Computed values

Within HSE06@PBE, α-Si3N4 (+1.6% (10-10) biaxial strain) is found to have a calculated energy band gap of 6.12 eV. In experiments on unstrained Si3N4 (P31c), the optical gap is 5.6 eV (powder, diffuse reflectance edge). Within DFT (r2SCAN), Ta3Si5 (P4/mmm) (at 10 GPa) is found to have a lattice constant a of 3.936 Å, a lattice constant c of 7.305 Å, a density ρ of 10.03 g/cc, an average nearest-neighbor distance of 2.673 Å, a smallest first-neighbour distance of tantalum of 2.661 Å and a longest Ta–X distance (X = first-shell neighbor) of 2.783 Å. Within DFT (r2SCAN), hexagonal NbP (niobium phosphide) (P-6m2, No. 187) is found to have an electronic DOS in a window of about ±0.2 eV centered on the Fermi energy of 0.208 states/eV per atom and an average Fermi velocity of 3.539 10⁵ m/s. Within PBE+D3(BJ), Mo3ReS8 (Pmm2) (+3% uniaxial strain along [100]) (remark: doubtful) is found to have an electronic DOS in a window of about ±0.4 eV centered on the Fermi energy of 0.271 states/eV per atom.